{"formula": "CuCd2AlTe4", "sg": "I-42m, no. 121", "xc": "r2SCAN+rVV10", "net magnetic moment [μB per atom]": 0.00}
{"formula": "Sr2YRuO6", "sg": "P21/c", "xc": "hybrid DFT (HSE06)", "calculated band gap [eV]": 2.39}
{"formula": "Cu16GaAl15Se24S8", "sg": "P1", "xc": "B3LYP", "formation energy [eV per atom]": -0.94}
{"formula": "FeCoGe4", "sg": "I422, no. 97", "xc": "DFT (r2SCAN)", "shear modulus [GPa]": 65, "Young's modulus [GPa]": 165}
{"formula": "K5GeAs3", "sg": "Pnma, no. 62", "xc": "DFT (r2SCAN)", "calculated least direct gap [eV]": 0.74}
{"formula": "LuThNi10", "sg": "Pmmm, no. 47", "xc": "DFT (r2SCAN)", "volume [Å³ per atom]": 13.3}
{"formula": "Fe2Co2Al", "sg": "R-3m, no. 166", "case": "(01-18) face", "xc": "DFT (r2SCAN)", "work function [eV]": 4.44}
{"formula": "YPt2Sn", "sg": "P6_3/mmc, no. 194", "xc": "r2SCAN+rVV10", "shear modulus [GPa]": 57, "Young's modulus [GPa]": 152}
{"formula": "AlTa11N12", "sg": "R32, no. 155", "xc": "DFT (r2SCAN)", "remark": "the magnetic order is undecided", "largest atomic moment [μB]": 0.05, "magnetisation [T]": 0.05, "size of the spin polarisation at Fermi level [%]": 49}
{"formula": "CuAu-ordered InAlAs2", "sg": "P-4m2", "case": "(112) surface", "xc": "RPBE", "remark": "on (112), N next to Al, H to As", "barrier to splitting gaseous NH3 in RPBE [eV]": 0.06, "barrier to splitting adsorbed NH3 in RPBE [eV]": 1.10, "transition-state energy for splitting NH3 in RPBE [eV]": 0.061, "energy of NH3's fragments side by side in RPBE [eV]": -0.32}
{"formula": "Sc3TeS", "sg": "Pnma", "xc": "DFT (r2SCAN)", "net magnetic moment [μB per atom]": 0.00}
{"formula": "Sr2Pt2Cd", "sg": "Immm, no. 71", "measured": "volume 24.86 Å³/atom (293 K, diffraction)", "xc": "DFT (r2SCAN)", "volume [Å³ per atom]": 24.9}
{"formula": "LiMn3O6", "sg": "Cm, no. 8", "case": "(0 1 0) face", "xc": "DFT (r2SCAN)", "surface energy [J/m²]": 1.82}
{"formula": "Mn4Al11", "sg": "P-1, no. 2", "xc": "DFT (r2SCAN)", "net magnetic moment [μB per atom]": 0.15}
{"formula": "Sc6O", "sg": "P-31m, no. 162", "xc": "r2SCAN+rVV10", "formation energy [eV per atom]": -0.92}
{"formula": "BaNd2S4", "sg": "Pnma, no. 62", "case": "neutral S vacancy (VS), S-rich growth conditions", "xc": "r2SCAN+rVV10", "formation energy [eV]": 4.38}